We ran rev-vdW-DF2 on HPbOCl (space group Pnma) and found that its lattice parameter a is 7.086 Å, its b-axis lattice constant is 4.030 Å and its c lattice constant is 9.737 Å. In the lab, it shows a = 7.111, b = 4.02, c = 9.699 Å (diffraction, on the paper's own axes).
We ran GGA-PBEsol on a Si_Al center (site 1 of 5) in Co2NiCu2Al5 (space group P4mm) (20% Si) and found that its lattice parameter a is 2.862 Å, its c lattice constant is 14.47 Å, its doped-site bond distance d_avg, averaged over the 14 nearest neighbours is 2.610 Å and its change in average atomic volume is -1.265 %.
We ran GGA-PBE on a F_N center in hafnium(III) nitride (space group P63/mmc) (under -3% of biaxial strain in the (0001) plane, 1 in 18) and found that its lattice parameter a is 3.056 Å, its c lattice constant is 5.585 Å, its doped-site bond distance d_avg, averaged over the 6 nearest neighbours is 2.348 Å and its change in average atomic volume is 0.906 %.
When ilmenite-type zinc metatitanate (space group R-3) is calculated with GGA-PBEsol, the lattice parameter a is 5.064 Å and the c lattice constant is 13.83 Å. When ZnTiO3 (R-3) is measured, a = 5.08, c = 13.933 Å (ilmenite).
We ran GGA-PBEsol on a sheet of Ba2ZrSnP2Cl2 (remark: doubtful: the result may have an error that comes from the set-up or the analysis) and found that its lattice parameter a is 4.640 Å.
We ran GGA-PBEsol on As substituting for P in NiAs-type AlP (space group P63/mmc) (under -0.5% of biaxial strain in the (0001) plane, 1 in 36) and found that its lattice parameter a is 3.552 Å, its c lattice constant is 5.786 Å, its doped-site bond distance d_avg, averaged over the 6 nearest neighbours is 2.571 Å and its change in average atomic volume is 0.222 %.
When FeSbAs (space group Pmn21) is calculated with GGA-PBEsol, the lattice parameter a is 3.004 Å, the b-axis lattice constant is 5.493 Å, the c lattice constant is 6.180 Å, the density ρ is 8.225 g/cm³, the nearest-neighbor distance averaged over all atoms is 2.400 Å and the shortest interatomic distance is 2.343 Å.
When a two-dimensional structure of Hf2SSe2Te is calculated with r²SCAN, the lattice parameter a is 3.796 Å, the b-axis lattice constant is 6.561 Å, the nearest-neighbor distance averaged over all atoms is 2.638 Å, the thickness between the outermost atoms is 3.358 Å and the mean Hf–neighbor distance (6 nearest neighbors) is 2.693 Å.
When BaTaO3 (space group Pm-3m) is calculated with r²SCAN, the lattice parameter a is 4.096 Å.
When a N_B center in YB2C2 (space group C2/m) (1 in 12) is calculated with GGA-PBE, the lattice parameter a is 7.516 Å, the b-axis lattice constant is 7.500 Å, the c lattice constant is 3.629 Å, the doped-site bond distance d_avg, averaged over the 3 nearest neighbours is 1.538 Å and the change in average atomic volume is -0.090 %.
We ran GGA-PBEsol on Ni4GeSi3 (space group Amm2) and found that its lattice parameter a is 3.284 Å, its b-axis lattice constant is 6.049 Å, its c lattice constant is 9.419 Å, its density ρ is 6.952 g/cm³, its nearest-neighbor distance averaged over all atoms is 2.335 Å and its mean Ni–neighbor distance (6 nearest neighbors) is 2.381 Å.
When a Nb_Ti center in titanium nickel stannide (space group I-4m2) (under +0.75% of biaxial strain in the (001) plane, 25% Nb) is calculated with GGA-PBE, the lattice parameter a is 4.238 Å, the c lattice constant is 5.944 Å, the doped-site bond distance d_avg, averaged over the 4 nearest neighbours is 2.573 Å and the change in average atomic volume is 0.388 %.
When Cd substituting for In (site 1 of 3) in InGaTe2 (space group Pm) (16.7% Cd) is calculated with GGA-PBEsol, the lattice parameter a is 7.295 Å, the b-axis lattice constant is 4.222 Å, the c lattice constant is 10.39 Å, the doped-site bond distance d_avg, averaged over the 6 nearest neighbours is 2.987 Å and the change in average atomic volume is -0.681 %.
When a Cu_Ni center (site 2 of 2) in Cs2Ni3P2I2 (space group Fmm2) (16.7% Cu) is calculated with GGA-PBEsol, the lattice parameter a is 6.317 Å, the b-axis lattice constant is 14.90 Å, the c lattice constant is 11.02 Å, the doped-site bond distance d_avg, averaged over the 2 nearest neighbours is 2.274 Å and the change in average atomic volume is 1.144 %.
When a Si_N center in InGaAl2N4 (space group P-42m) (1 in 16) is calculated with GGA-PBEsol, the lattice parameter a is 4.630 Å, the c lattice constant is 4.624 Å, the doped-site bond distance d_avg, averaged over the 4 nearest neighbours is 2.322 Å and the change in average atomic volume is 4.745 %.
We ran r²SCAN on purple plague (gold dialuminide) and found that its lattice parameter a is 6.005 Å. In experiments on AuAl2 (Fm-3m), a = 5.988 Å (4.2 K).
We ran GGA-PBE on NbTi3Si4 (space group Pmmm) and found that its lattice parameter a is 3.590 Å, its b-axis lattice constant is 4.417 Å, its c lattice constant is 7.581 Å, its density ρ is 4.819 g/cm³, its nearest-neighbor distance averaged over all atoms is 2.603 Å and its mean Nb–neighbor distance (12 nearest neighbors) is 2.798 Å.
When TaNb3O8 (space group Cmmm) is calculated with GGA-PBE, the lattice parameter a is 7.004 Å, the b-axis lattice constant is 7.010 Å, the c lattice constant is 5.836 Å, the density ρ is 6.812 g/cm³, the nearest-neighbor distance averaged over all atoms is 2.027 Å and the shortest interatomic distance is 2.017 Å.
We ran GGA-PBEsol on Fe substituting for Co (12-fold site) in Mn2Co21B6 (space group Fm-3m) (1 in 21) and found that its lattice parameter a is 10.28 Å, its doped-site bond distance d_avg, averaged over the 12 nearest neighbours is 2.470 Å and its change in average atomic volume is 0.400 %.
We ran GGA-PBE on a Nb_Zr center in Hf3Zr2N5 (space group C2/m) (1 in 6) and found that its lattice parameter a is 5.576 Å, its b-axis lattice constant is 3.220 Å, its c lattice constant is 13.31 Å, its doped-site bond distance d_avg, averaged over the 6 nearest neighbours is 2.309 Å and its change in average atomic volume is -0.699 %.
When Ti3Ta3Al2C4 (space group P-3m1) is calculated with GGA-PBEsol, the lattice parameter a is 3.077 Å and the c lattice constant is 18.62 Å.
When w-indium mononitride is calculated with r²SCAN, the lattice parameter a is 3.551 Å, the c lattice constant is 5.728 Å, the density ρ is 6.839 g/cm³, the nearest-neighbor distance averaged over all atoms is 2.163 Å and the shortest interatomic distance is 2.163 Å. Experimentally, it has a = 3.548 Å (hexagonal, unstrained) and a density of 6.88 g/cm³ (wurtzite, 300 K).
We ran r²SCAN on TaNbN2 (space group P-6m2) and found that its lattice parameter a is 2.960 Å and its c lattice constant is 5.603 Å.
When TiAl (space group P4/nmm) is calculated with r²SCAN, the lattice parameter a is 2.831 Å, the c lattice constant is 8.145 Å, the density ρ is 3.807 g/cm³, the nearest-neighbor distance averaged over all atoms is 2.830 Å and the shortest interatomic distance is 2.828 Å. As measured, TiAl (P4/mmm) has a density of 3.9 g/cm³.